1. Ti8N7 in Fm-3m: r²SCAN B0 264 GPa
2. BaNa₂O(110) in P4/nmm, No. 129: r²SCAN specific surface energy 0.3 J/m²
3. WSeS in P3̄m1, No. 164: HSE06 calculated Eg (direct) 1.22 eV [experimental value: WSeS (alloy, P63/mmc): optical gap = 1.77 eV (1 layer, micro-photoluminescence peak)]
4. BiS₂ in C2/m, No. 12: r²SCAN+rVV10 theoretical density 5.66 g/cm3, energy relative to the most stable decomposition products 82 meV atom⁻¹, cohesive energy Ec 3.20 eV atom⁻¹
5. TiLiOF₃ in P2₁, No. 4: r²SCANh V/N 11 Å³/atom
6. Cu4HfSe4 in R3m: r²SCANh magnetic moment 0.0 μB/atom
7. ordered In₀.₅Ga₀.₅S in R3m, No. 160, bands: hse06, direction: fastest, kelvin: 300, field: 100, length: 50, height: 0.8: ensemble Monte Carlo (on r²SCAN's valleys corrected by HSE06, with an input set by hand) (remark: with an input chosen by hand) average electron transit velocity for the first 50 nm traveled in a 100 kV/cm field 1.55 10⁷ cm/s, μe along the field (Monte Carlo) 370 cm²/(V s)
8. Sc₂CdO₄ in Fd3̄m, No. 227, temperature: 300: Boltzmann equation in PET-MAD, on a structure that the potential relaxed and DFT didn't κC/(κP + κC) at 300 K (phonon BTE, ML potential) 5.15 %, fractional four-phonon scattering rate Γ4/Γ_tot of heat-carrying phonons at 300 K from the Boltzmann transport equation (BTE) using an ML interatomic potential 3.4 %, κ-weighted median phonon MFP (MLIP, BTE, 300 K) 55.5 nm, lattice thermal conductivity along the a axis at 300 K from the Boltzmann transport equation with a machine learning interatomic potential 14.28 W m-1 K-1, lattice thermal conductivity along the b axis at 300 K from the Boltzmann transport equation with a machine-learning potential 14.28 W m-1 K-1, phonon thermal conductivity along the c axis at 300 K from the BTE with an ML potential 14.28 W m-1 K-1